DFT results

ZnAlSbTe (space group R3m) was studied in DFT (PBEsol), where its calculated least direct gap equals 1.09 eV. SrNiGe (space group Pnma) was studied in r2SCAN meta-GGA, where its bulk modulus equals 52 GPa. Within r2SCAN+U+rVV10, RbMo3Br7 (space group Cc) is found to have a calculated height of the onset of absorption above the band gap of 0.00 eV. Within r2SCAN meta-GGA, the (111) facet of Li₆Au (space group Cmcm) is found to have a surface energy of 0.54 J/m². tetradymite (Bi₂Te₂S) was studied in HSE06 hybrid DFT, where its calculated least direct gap equals 0.80 eV. In the lab, it shows a band gap of 0.22 eV (polycrystal, from the Seebeck coefficient against temperature). Within r2SCANh, of the electrons alone, at long wavelengths, In₂BAs₃O₁₂ (space group P6₃/m) is found to have a birefringence of 0.013 and a refractive index of 1.707. Within Boltzmann equation in r2SCAN, ZnRuO₄ (space group P2/c) (remark: without scattering by spins) is found to have a ratio of the best direction's lattice thermal conductivity to the worst's at 300 K by the Boltzmann equation in r2SCAN of 2.14, a lattice thermal conductivity in its worst direction at 300 K by the Boltzmann equation in r2SCAN of 3.52 W/(m K), a mean lattice thermal conductivity at 300 K by the Boltzmann equation in r2SCAN of 5.11 W/(m K) and a mean lattice thermal conductivity in r2SCAN at 300 K in grains of 50 nm of 3.5 W/(m K). Bi2Mg4O9 (space group P-3c1) was studied in HSE06 hybrid DFT, where its calculated band gap equals 2.85 eV. Within r2SCAN+rVV10, the (0001) facet of Ba₂NiZn (space group R3m) is found to have a surface energy of 0.30 J/m². In₂C₄As₂N₂H₁₆Se₇ (space group C2/c) was studied in HSE06 hybrid DFT, where its calculated least direct gap equals 3.11 eV. Within optB86b-vdW, Tl₂Se₃ (space group P2₁/c) is found to have a volume of 29.6 Å³ per atom. Within r2SCAN meta-GGA, Ba₂Mg₃H₁₀ (space group C2/m) is found to have a density of 3.12 g/cm³, an energy above competing phases of -2 meV/atom and a cohesive energy of 2.64 eV/atom. Within r2SCAN meta-GGA, the (101̄) facet of ScV₃O₉ (space group P2₁/m) is found to have a surface energy of 0.45 J/m². TlMn₃S₆ (space group P3̄m1) was studied in r2SCAN meta-GGA, where its density equals 4.70 g/cm³, its energy above competing phases equals 30 meV/atom, its cohesive energy equals 3.68 eV/atom and its states at Fermi level equals 0.29 per eV per atom. Within r2SCAN meta-GGA, LuCu₄Al₈ (space group I4/mmm) is found to have a net moment of 0.00 μB per atom. Within r2SCAN meta-GGA, Sb₃SiSe₆ (space group R3) is found to have a ratio of the second-greatest to the greatest of the three principal plasma energies of 1, a share of sunlight that a flat surface absorbs of 58 %, a plasmonic quality −ε1/ε2 at 1064 nm of 0.00, a reflectance at 1064 nm of 37 % and a contrast of the reflectance between polarisations at 1064 nm of 0 points.